Computed values

formula; space group; case; theory; volume [Å³ per atom]; experiment
Ir3NiSi2; Ibam; -; r²SCAN; 14.3; -
Os2Sb2TeS; P-1; -; PBEsol; 20.3; -
NaBi2TaO6; R3; R3 order with 50% unlike pairs; MACE-MPA-0 (machine-learned potential); 15.0; -
Sn2Te2Se; Cmc21; -2.25% uniaxial strain along [100]; PET-MAD-S 1.6 (machine-learned potential); 30.5; -
HfPt2Se4Te2; Cm; -1% biaxial strain in the (001) plane; rev-vdW-DF2; 24.1; -
Ta2Pt2S6TeSe; Cm; -; r²SCAN+D3(BJ); 20.4; -
Cr4AgZnS8; F-43m; -; PET-OMat-S (machine-learned potential); 18.4; -
Ni3InSnS2; R-3m; -0.75% biaxial strain in the (0001) plane; PBEsol; 15.4; -
MnP-type WP; Pnma; -; vdW-DF-cx; 14.6; volume = 14.39 Å³/atom (diffraction)
Nb2IrAl5; C2/m; -; r²SCAN; 15.8; -
TiTa7; P4/mmm; -; PBEsol; 17.5; -
SiCl4; I-43m; at 2 GPa; r²SCAN+D4; 27.2; -